First-principles data

formula & symmetry & system & measured & method & remark & result \\
\hline
InGa$_{7}$Te$_{3}$Se$_{5}$ & P3m1, trigonal & - & - & PET-OMat-S+D3(BJ) (machine-learned potential) & without LO-TO splitting & top zone-centre optical mode 287 cm-1 \\
Sr$_{4}$SnS$_{5}$ (strontium tin sulfide) & I4/m, tetragonal & - & - & PET-MAD-S 1.6 (machine-learned potential) & - & C44 25.13 GPa; Poisson's ratio (Voigt–Reuss–Hill average) 0.241; longitudinal acoustic velocity (polycrystalline average) 5.052 km s⁻¹; shear sound speed (polycrystalline) 2.952 km s⁻¹; Θ$_{D}$ (elastic) 324.7 K \\
wolframite-type FeVO4 & P2/c & - & a = 4.511, b = 5.527, c = 4.851 Å (on the paper's own axes); FeVO4 (P-1): density = 3.68 g/cm³ & r2SCAN meta-GGA & - & lattice constant a 4.490 Å; b 5.510 Å; lattice constant c 4.789 Å; D$_{calc}$ 4.787 g/cc; mean NN distance 1.810 Å; β angle of the conventional unit cell 90.46 ° \\
C$_{2}$H$_{8}$BrN & C2/m, monoclinic & - & - & r2SCAN+D4 & - & formation energy from the elements -0.35 eV/atom \\
TiP$_{2}$O$_{6}$F$_{2}$ & P-3m1, trigonal & - & - & r2SCAN+D3(BJ) & doubtful & m$_{h}$* (harmonic average over directions) 1.912 m₀ \\
Mn-Mo-Pt-Ni compound Mn$_{2}$Mo$_{3}$Pt$_{2}$Ni$_{3}$ & P4/mmm, tetragonal & +2% biaxial strain in (110), no Poisson relaxation & - & GGA-PBEsol & doubtful: a reported test of magnetic order or of stability may not show what is said of it & magnetic moment per atom 0.78 μB/atom \\
CuGa$_{4}$MnSe$_{8}$ (copper gallium manganese selenide) & R3m, rhombohedral & +3% biaxial strain parallel to (0001) & - & r2SCAN meta-GGA & - & magnetic moment per atom 0.28 μB/atom \\
PtMoO$_{4}$ (platinum molybdenum oxide) & P-1, triclinic & - & - & GGA-PBEsol & - & volume per atom 10.8 A^3/atom \\
Ca$_{2}$Sb$_{3}$AsP$_{2}$ & P1, triclinic & - & - & HSE06 hybrid DFT & - & theoretical band gap E$_{g}$ 0.44 eV \\
BaPbHf$_{2}$O$_{6}$ (barium lead hafnium oxide) & Pmm2, orthorhombic & - & - & r2SCAN meta-GGA & without LO-TO splitting & top zone-centre optical mode 744 cm-1 \\
NbMoB (niobium molybdenum boride) & Cmcm, orthorhombic & - & - & RPA@r2SCAN & - & formation energy from the elements -0.55 eV/atom \\
NaLiBeGeSe$_{4}$ & I-4, tetragonal & +1% strain along [001], no Poisson relaxation & - & GGA-PBEsol & - & theoretical band gap E$_{g}$ 2.00 eV \\
Pb$_{2}$CdZnSe$_{4}$ (lead cadmium zinc selenide) & Pm, monoclinic & - & - & HSE06 hybrid DFT & - & formation energy from the elements -0.61 eV/atom \\
Co3Ni & I4/mmm & - & - & PET-OMat-S (machine-learned potential) & - & C44 141.9 GPa; Poisson's ratio (Voigt–Reuss–Hill average) 0.271; longitudinal acoustic velocity (polycrystalline average) 5.784 km s⁻¹; shear sound speed (polycrystalline) 3.244 km s⁻¹; Θ$_{D}$ (elastic) 485.9 K \\
Cr-Ru-Ir compound CrRu$_{2}$Ir$_{6}$ & C2/m, monoclinic & -0.8% biaxial strain parallel to (001) & - & HSE06 hybrid DFT & - & theoretical band gap E$_{g}$ 0.00 eV \\
Mo-Ni compound Mo$_{7}$Ni & P2/m, monoclinic & - & - & HSE06 hybrid DFT & doubtful: it includes the strain energy of another functional's geometry & formation energy from the elements 0.13 eV/atom \\
Au-Sn-Bi compound Au$_{5}$Sn$_{4}$Bi & P3m1, trigonal & - & - & HSE06 hybrid DFT & - & formation energy from the elements 0.01 eV/atom \\
BeCd$_{3}$S$_{2}$Te$_{2}$ & R3m, rhombohedral & - & - & r2SCAN meta-GGA & - & formation energy from the elements -0.65 eV/atom \\
Zn$_{7}$Se$_{5}$Te$_{2}$ & R3m, rhombohedral & - & - & GGA-PBEsol & - & theoretical lowest direct bandgap 0.470 eV \\
Pt-Ir-Al compound Pt$_{2}$Ir$_{3}$Al$_{5}$ & P4/mmm, tetragonal & - & - & HSE06 hybrid DFT & - & DOS within ~0.2 eV of E$_{F}$ 0.172 states/eV per atom \\
Ni9AuSb2 & P4/mmm & - & - & r2SCAN meta-GGA & - & volume per atom 12.5 A^3/atom \\
C$_{4}$H$_{20}$B$_{4}$Cl$_{2}$N$_{2}$O$_{6}$ & P-1, triclinic & external pressure of 3 GPa & - & r2SCAN+D3(BJ) & doubtful & m$_{h}$* (harmonic average over directions) 5.357 m₀ \\
Pt-Au compound PtAu & Pm-3m, cubic & - & Au0.5Pt0.5 (alloy): band gap = 0 eV (metallic, no gap) & WC & - & theoretical band gap E$_{g}$ 0.00 eV \\
Sr$_{2}$MgSe$_{3}$ (strontium magnesium selenide) & P-3m1, trigonal & at the lattice parameters of Sr$_{2}$MgS$_{3}$ & - & DFT-LDA & - & m$_{h}$* (harmonic average over directions) 0.340 m₀ \\